r2SCAN run on Be2GaSi2N5 (space group P21) finished: atomic volume = 9 Å³/atom
r2SCAN run on Li₂LaOs₂O₇ (space group Cmc2₁, orthorhombic) finished: atomic volume = 11 Å³/atom
r2SCAN+rVV10 run on Na₁₅SrO(CN₂)₇(OH) (space group Cm, monoclinic) finished: atomic volume = 13 Å³/atom
HSE06 run on MgZnGeO₄ (space group P4₁22, tetragonal) finished: atomic volume = 10 Å³/atom
r2SCAN run on Ti₃B₁₆O₆N₁₆ (space group P-3, trigonal) finished: atomic volume = 10 Å³/atom
r2SCAN run on Ti₅Ge₄N₃ (space group R-3m, rhombohedral) finished: atomic volume = 13 Å³/atom
r2SCAN+rVV10 run on ZnBe₃Se₄ (space group I-42m, tetragonal) finished: atomic volume = 18 Å³/atom
r2SCAN run on Pd5AuSn2 (space group Pbam) finished: atomic volume = 16 Å³/atom
r2SCAN+rVV10 run on NiTiF₈ (space group Pmmn, orthorhombic) finished: atomic volume = 11 Å³/atom
r2SCAN+rVV10 run on La₂YMgSiN₅ (space group P-1, triclinic) finished: atomic volume = 14 Å³/atom
r2SCAN+rVV10 run on CsTaNiAs₂ (space group I-4m2, tetragonal) finished: atomic volume = 24 Å³/atom
r2SCAN run on Hf₅AgHg₂ (space group P4₂/mcm, tetragonal) finished: atomic volume = 20 Å³/atom
r2SCAN+D4 run on RaSiN2 (space group I-42d) finished: atomic volume = 15 Å³/atom
r2SCAN+rVV10 run on Sr2TaN3 (space group C2/c) finished: atomic volume = 18 Å³/atom [measured: volume 17.68 Å³/atom (diffraction)]
r2SCAN run on YAl₂BO₆ (space group P2₁/c, monoclinic) finished: atomic volume = 10 Å³/atom
r2SCAN run on Hf2CuZnGe2 (space group P42/mmc) finished: atomic volume = 16 Å³/atom
r2SCAN+rVV10 run on Y5Au2Bi (space group I4/mcm) finished: atomic volume = 27 Å³/atom
r2SCAN run on strontium lutetium oxide (space group Pnma, orthorhombic) finished: atomic volume = 14 Å³/atom
r2SCAN run on YScNi₂ (space group Amm2, orthorhombic) finished: atomic volume = 18 Å³/atom
r2SCAN run on Ba₂ZrSe₂S₂ (space group I4/mmm, tetragonal) finished: atomic volume = 29 Å³/atom
r2SCANh run on La7BiAuTa7O32 (space group P1) finished: atomic volume = 14 Å³/atom
HSE06 run on CuAlSi₂As₄ (space group I-4, tetragonal) finished: atomic volume = 21 Å³/atom
r2SCAN run on ReCo₂Ni₂ (space group C2/m, monoclinic) finished: atomic volume = 11 Å³/atom
r2SCAN run on Ba3Nb2VO9 (space group P-3m1) finished: atomic volume = 14 Å³/atom
HSEsol run on tripotassium hexahydridoaluminate (space group P2₁/c, monoclinic) finished: atomic volume = 15 Å³/atom
r2SCAN run on Hf₄Ta₂TlPbB₈ (space group P3m1, trigonal) finished: atomic volume = 13 Å³/atom
r2SCAN+rVV10 run on YAcS₃ (space group Pnma, orthorhombic) finished: atomic volume = 26 Å³/atom
r2SCAN run on LaBiO₄ (space group C2/c, monoclinic) finished: atomic volume = 15 Å³/atom
HSE06 run on hafnium pyrovanadate (space group Pa-3, cubic) finished: atomic volume = 17 Å³/atom [measured: volume 16.77 Å³/atom (diffraction)]
r2SCAN run on BaSc₃Ru₂Ge (space group P4/nmm, tetragonal) finished: atomic volume = 22 Å³/atom
r2SCAN run on TlAsO₂ (space group Ama2, orthorhombic) finished: atomic volume = 21 Å³/atom
r2SCAN+U run on MgNi2O4 (space group P2/m) finished: atomic volume = 10 Å³/atom